Simulation summary

formula & space group & system & functional & remark & result & experimental value \\
\hline
MgAl2O4 & R3m & F substituting for O (site 2 of 4), 1 in 16 & PBE+D4 & doubtful: it includes the strain energy of another functional's geometry & substitutional energy 2.77 eV & - \\
O$_8$PbTi$_3$ & Cmmm & - & PBEsol & - & unit-cell parameter a 6.625 Å; unit-cell edge length b 6.630 Å; c-axis lattice parameter 6.141 Å & - \\
ordered PtS$_{0.5}$Se$_{1.5}$ & Cm & (010) face, 7.4 Å film & PBEsol & - & average nearest-neighbor distance 2.380 Å; slab thickness between the outermost nuclei 5.809 Å; minimum atomic pair distance r$_{min}$ 2.261 Å & - \\
GeMgO$_3$ ilmenite & - & (0001) face, 18.6 Å film & HSE06@PBE & - & VBM depth below vacuum 7.15 eV & - \\
monoclinic Ag$_2$CO$_3$ & - & neutral oxygen vacancy (3-fold site), 36-atom cell, from the pure elements & SevenNet-0 (machine-learned potential) & - & formation energy 3.27 eV & - \\
Co$_2$MgS$_4$ & Fd$\bar{3}$m & arsenic at the sulfur position, 1 in 16 & MACE-MPA-0 (machine-learned potential) & - & substitutional energy 0.81 eV & - \\
BInP$_2$ & R3m & (11$\bar{2}$0) face, 7.4 Å film & rev-vdW-DF2 & - & EA 4.55 eV & - \\
Cs$_2$O & R$\bar{3}$m & - & PBEsol & doubtful: it includes the strain energy of another functional's geometry & E$_{form}$ -1.05 eV per atom & formation enthalpy -345.9 kJ/mol, or -1.195 eV/atom (298 K, thermochemical tables) \\
GeC3 & P-4m2 & neutral C vacancy (next to 2 C), 32-atom cell, C-rich & PBE & doubtful & formation energy -0.71 eV & - \\
Al$_2$As$_2$GaN & Imm2 & (100) face, 3.8 Å film & LDA & - & VBM depth below vacuum 5.75 eV & - \\
MoNbS$_4$ & - & sheet & PBEsol & - & mean density of states in a window of roughly ±0.4 eV centred on E$_F$ 0.455 states/eV per atom & - \\
half-Heusler CoSbTa & - & (110) face, 4.2 Å film & PBE & - & WF 4.38 eV & - \\
scheelite O$_4$SrW & - & tantalum at the tungsten position, 1 in 4 & r²SCAN & - & unit-cell parameter a 5.459 Å; c-axis lattice parameter 11.88 Å; average nearest-neighbor distance at the 4-coordinate dopant site 1.869 Å; lattice volume change on a per-atom basis -0.040 % & - \\
O$_{12}$Si$_3$Sn$_2$Ti & P2 & - & PBEsol & - & E$_{form}$ -2.37 eV per atom & - \\
ordered Ge$_{0.7}$Si$_{0.3}$ & P1 & neutral germanium vacancy (site 6 of 7), 30-atom cell & PBE & doubtful & net spin magnetic moment per cell 0.141 μB; highest spin moment of any atom 0.008 μB & - \\
In3GaTe2Se2 & P3m1 & neutral Te vacancy (next to 3 Ga), 32-atom cell & HSE06@PBE & - & calculated width of the largest electronic gap close to E$_F$ 0.347 eV; calculated energy gap between occupied and unoccupied states 0.347 eV & - \\
Mg3P2 & P-3m1 & (11-20) surface, 8.3 Å film & HSEsol & - & calculated E$_g$^dir 1.571 eV & bulk Mg3P2 (Ia-3): band gap 1.6 eV (approximate value) \\
ordered Si$_{0.5}$Ge$_{0.5}$CO$_4$ & P1 & - & PBEsol & doubtful & m$_h$* (harmonic average over directions) 4.450 mₑ & - \\
antifluorite Li$_2$Se & - & - & PBE & - & calculated band gap 2.98 eV & - \\
BeHgZnTe$_{3}$ & Cm & - & PBEsol & - & calculated band gap 0.93 eV & - \\
ordered In$_{0.5}$Ga$_{0.5}$N & Cm & (010) face, 8.4 Å film & PBEsol & - & average nearest-neighbor distance 1.960 Å; slab thickness between the outermost nuclei 7.038 Å; minimum atomic pair distance r$_{min}$ 1.849 Å & - \\
HfZrO4 & P-4m2 & neutral Zr vacancy, 24-atom cell & PBE & - & mean radial displacement of the defect's first coordination shell (positive outward) 0.105 Å; maximum atomic displacement in the host lattice 0.194 Å & - \\
inverse spinel Mg$_2$O$_4$Ti & Imma & neutral magnesium on the titanium site, 28-atom cell, from the pure elements & PBEsol & doubtful: it includes the strain energy of another functional's geometry & formation energy 6.58 eV & - \\
InSb & - & (110) film, about 11 Å thick & PBE0@PBE & - & EA 3.39 eV & - \\